- C10H8Br2Cl2N2Pd (P-1): HSE06 computed smallest direct gap 3.990 eV
- C6H8N10O10 (P-1), +1.6% biaxial strain in the (010) plane: r²SCAN+D4 computed smallest direct gap 2.769 eV
- BaSrCa2Sb2O (I4mm): DSH computed smallest direct gap 1.337 eV
- HfAl2F8 (C2/m): evGW0@r²SCAN computed smallest direct gap 6.803 eV
- SrTa2Sb2O11 (Cm): ωB97X computed smallest direct gap 8.902 eV
- LiAgGaBO4 (I-4): HSE06 computed smallest direct gap 4.125 eV
- C16F8I2 (P2_1/c): r²SCAN+D3(BJ) computed smallest direct gap 2.314 eV
- C2N2Te3 (Pnma), at 0.5 GPa: evGW0@PBEsol computed smallest direct gap 2.923 eV
- MgZnGa2Al2O8 (Imm2): evGW0@r²SCAN computed smallest direct gap 6.405 eV, median energy of the optical transitions 14.41 eV
- In3PAsSb (Pm), under uniaxial strain of -3.6% in the [100] direction, other dimensions fixed: HSE06 computed smallest direct gap 0.401 eV, median energy of the optical transitions 4.090 eV
- ZnCdSn4O6 (Pm), at 5 GPa: HSE06 computed smallest direct gap 1.771 eV
- CaIrO3-type MgGeO3: GLLB-SC computed smallest direct gap 5.296 eV; vs experimental value: MgGeO3 (Pbca): optical gap = 5.68 eV (polycrystal, 295 K, diffuse reflectance)
- Sn2HfS6, atomically thin sheet, with the lattice vectors of Sn2PtS6: HSEsol computed smallest direct gap 2.369 eV
- YScCu2O4 (P-3m1), -1.2% biaxial strain in the (0001) plane: B3PW91 computed smallest direct gap 4.230 eV
- GaBN2 (P-4m2), -1% uniaxial strain parallel to [110]: r2SCAN computed smallest direct gap 3.910 eV
- RbHgNO3Cl2 (P6_3/mmc): LAK computed smallest direct gap 3.778 eV
- SrO (P63/mmc): DD-r²SCANH computed smallest direct gap 5.602 eV, median energy of the optical transitions 11.29 eV; vs experimental value: SrO (Fm-3m): smallest direct gap = 5.79 eV (at X, at an unstated temperature, by optical measurements, on a single crystal)
- CSi5 (R32): HSE06 computed smallest direct gap 1.512 eV
- ZrSnPtTe6 (Cm), with the lattice vectors of TiSnPtTe6: r2SCAN computed smallest direct gap 0.582 eV
- Pb4SnSe2Te3 (R-3m), under biaxial strain of +2.25% in the (0001) plane: HSE06 computed smallest direct gap 0.804 eV, energy relative to the unstrained cell 6.626 meV/atom, mean in-plane stress, positive in tension 1.461 GPa
- LiYBr4 (P2/m), under uniaxial strain of +2% in the [010] direction, other dimensions fixed: LDA computed smallest direct gap 2.990 eV
- ScYSe3 (P2_1/m): HSE12 computed smallest direct gap 2.008 eV
- Pb3Zn3S2Se4 (P3m1), with the lattice vectors of Hg3Zn3S2Se4: SCAN0 computed smallest direct gap 2.244 eV
- MgCd5S4Te2 (P3m1): PBEsol0 computed smallest direct gap 1.360 eV